At the SCAN level, CoRu3Zr2Si2Ge in Amm2, #38 shows a density of states N(E) averaged over approximately E_F ± 0.2 eV of 0.534 states/eV per atom. According to HSE06, CaSrBa2S4 in Imma, #74 has a V/N of 29.0 A^3/atom. At the r²SCAN level, VK2Cl5Br in I4mm, #107 (on the lattice of Tl2VCl5Br) shows a magnetic moment per atom of 0.11 Bohr magnetons per atom. At the r²SCAN level, Co2FeB in Pnma, #62 (+1% biaxial strain in the (100) plane, other dimensions held) shows a magnetic moment per atom of 1.37 Bohr magnetons per atom. At the PBEsol level, Bi2S3 in P-421c, #114 shows a photon energy at which the absorption coefficient reaches 10 μm⁻¹ of 1.774 eV, a reflectance R at λ = 589 nm of 49.01 %, a refractive index at 589 nm of 4.867, an extinction coefficient at 589 nm of 1.938, a refractive index at 193 nm of 0.990 and an extinction coefficient at 193 nm of 1.766. According to PBEsol+D3(BJ), CuAuK2Te2 in C2/m, #12 has a formation enthalpy of -0.46 eV/atom. As measured, unstrained YN (Fm-3m) has a volume of 14.65 Å³/atom (diffraction). At the MACE-MPA-0 (machine-learned potential) level, B1 YN (+0.75% uniaxial strain along [001]) shows a V/N of 14.9 A^3/atom. At the r²SCAN level, MnIr2Zn in R-3m shows a cell parameter a of 4.256 Å, a unit-cell edge length c of 10.44 Å, a ρ of 15.35 g/cm³ and a mean nearest-neighbour distance of 2.602 Å. According to PBEsol, PtPd2Ti3Ge2Si in Amm2, #38 has a V/N of 15.0 A^3/atom. At the LAK level, PtRhFeV in Pmmm, #47 (at 6 GPa) (remark: doubtful) shows a magnetic moment per atom of 0.43 Bohr magnetons per atom. According to PBE0@PBE, AgAsF4 in Pmn21, #31 has a calculated direct gap E_g,dir of 5.092 eV. According to HSE06, In3Ni5 in Cmmm, #65 has a formation enthalpy of -0.11 eV/atom. According to PBEsol, RuCaO4 in I41/amd, #141 has a magnetic moment per atom of 0.00 Bohr magnetons per atom. According to r²SCAN, Al6MnLa in P4/mmm, #123 has a density of states N(E) averaged over approximately E_F ± 0.2 eV of 0.325 states/eV per atom, a spin polarization around the Fermi energy of -30.18 %, a modulus of rigidity (Hill average) of 42.40 GPa, a Young's modulus (Voigt–Reuss–Hill average) of 107.6 GPa, a second-order elastic constant C11 of 140.3 GPa and a second-order elastic constant C12 of 30.27 GPa. At the PBEsol level, Al2GaIn3Sb5P in Cm, #8 shows a V/N of 30.1 A^3/atom. In the lab, CrPt3 (Pm-3m) shows a volume of 14.52 Å³/atom (diffraction). At the SevenNet-l3i5 (machine-learned potential) level, CrPt3 in I4/mmm shows a V/N of 15.1 A^3/atom.